Calculated properties

Within revTPSS, the neutral niobium self-interstitial in rhombohedral Li7NbO6 [R3] (28-atom cell) is found to have a net magnetic moment of the simulation cell (spin only) of 1 μ_B and a max. atomic spin moment m_s of 0.729 μ_B.
the monoclinic FeSbSe(100) surface [P2_1/c] (11.3 Å film) was studied in r²SCAN+rVV10, where its electron affinity χ equals 4.72 eV.
Within PBEsol, a bromine-on-phosphorus substitution (site 2 of 2) in alpha-cadmium diphosphide (1 in 16) is found to have an energy of substitution of 0.30 eV.
A neutral zinc-on-titanium antisite defect (site 3 of 3) in tetragonal Ti5Ru4Zn [P4/mmm] (40-atom cell) was studied in PBEsol, where its density of states within about 0.4 eV of the Fermi energy equals 0.402 states/eV per atom.
As measured, bulk SrRu2O6 (P-31m) has a band gap of 0.4 eV (single crystal, 10 K, Ru L3 RIXS). Within HSE06, the trigonal SrRu2O6(10-11) surface [P-31m] (13.5 Å film) is found to have a calculated energy band gap of 0.00 eV.
monoclinic ordered RbAlSe1.5S0.5 [Pm] was studied in PBEsol, where its ΔE_mix vs. Ama2 RbAlS2 and Ama2 RbAlSe2 equals -1.307 meV atom⁻¹.
A neutral aluminum-on-gallium antisite defect in trigonal ordered Ga0.125Al0.875P [P3m1] (64-atom cell) was studied in r2SCAN, where its average outward relaxation of the first-neighbor shell around the defect equals 0.001 Å and its maximum host-atom displacement equals 0.002 Å.
Within HSE06, a (110) film of MnAu2Zn (about 9 Å thick, with Pd for the outermost Au) is found to have a work function of 4.43 eV.